DFT results

Task: estimate the rMS-RPBEl result for MgAgGaSe3 (Cm) (remark: doubtful: it includes the strain energy of another functional's geometry).
Answer: formation energy -0.6 eV per atom

Q: What does r2SCAN+SOC give for RbCO3 (R-3c) (biaxial ε∥ = -1.2%, (11-20) plane)?
A: The energy relative to the unstrained cell is 0.373 meV/atom and the mean in-plane stress, positive in tension is -0.254 GPa.

Q: What does SCAN give for chalcopyrite silver gallium selenide (I-42d)?
A: The formation energy is -0.5 eV per atom.
Experiment gives it a formation enthalpy of -239.4 kJ/mol (298 K, EMF).

Task: estimate the evGW0@r2SCAN result for TeS2 (tellurium disulfide) (R-3m).
Answer: theoretical smallest direct gap 1.074 eV

Q: What does B1WC give for ordered Mg0.5Zn0.25Cd0.25Te (Pm)?
A: The theoretical smallest direct gap is 2.369 eV.

Q: What does HISS give for CoFCl (P21/m)?
A: The theoretical band gap is 5.6 eV.

Q: What does DFT-PBEsol give for L12 Ni3Co (Pm-3m)?
A: The formation energy is 0.0 eV per atom.

Task: estimate the vdW-DF2 result for La2In2TeSe3 (Pm).
Answer: volume 32 Å³ per atom

Task: estimate the r2SCAN+rVV10 result for PdSiS3 (C2/m) (-2.25% strain along [010], no Poisson relaxation).
Answer: energy relative to the unstrained cell 5.276 meV/atom and uniaxial stress, positive in tension -3.668 GPa

Task: estimate the PET-OMAD-S (machine-learned potential) result for α-gallium oxide (R-3c).
Answer: mean lattice thermal conductivity at 300 K 13.71 W/(m K), lattice thermal conductivity across the c axis at 300 K 12.65 W/(m K), lattice thermal conductivity along the c axis at 300 K 15.85 W/(m K) and mean lattice thermal conductivity at 300 K with a single isotope of each element 13.83 W/(m K)
As measured, Ga2O3 (β, C2/m) has a thermal conductivity of 21 W/(m K) and a thermal conductivity of 0.2 W/(cm K).

Q: What does MACE-MPA-0 (machine-learned potential) give for wurtzite cadmium sulfide ([0001] axis strained uniaxially by +2%)?
A: The volume is 27 Å³ per atom.
In experiments on unstrained CdS (P63mc), the volume is 25.12 Å³/atom (diffraction).

Q: What does r2SCAN+D3(BJ) give for ordered InP0.5As0.5 (R3m) (biaxial ε∥ = +2%, (0001) plane)?
A: The theoretical band gap is 0.3 eV.

Task: estimate the HSE03 result for Ta2RuAlN2 (P4/nmm).
Answer: density of states within about 0.4 eV of the Fermi level 0.298 states/eV per atom

Task: estimate the DFT-PBEsol result for Co4Al3GaGe4 (I4mm).
Answer: elastic constant C13 87.10 GPa, elastic constant C33 315.6 GPa, elastic constant C44 63.63 GPa, largest spin moment on one atom 0.448 μB, Poisson's ratio (Hill average) 0.275 and longitudinal speed of sound in a polycrystal 5.854 km/s

Q: What does DFT-PBEsol give for ordered Zr0.5Ti0.5VSi (P4mm)?
A: The density of states within about 0.2 eV of the Fermi level is 0.503 states/eV per atom, the elastic constant C11 is 189.4 GPa, the elastic constant C12 is 205.2 GPa, the elastic constant C13 is 92.40 GPa, the elastic constant C33 is 344.6 GPa and the elastic constant C44 is 101.8 GPa.

Q: What does WC give for NaInSTe (Cc)?
A: The volume is 31 Å³ per atom.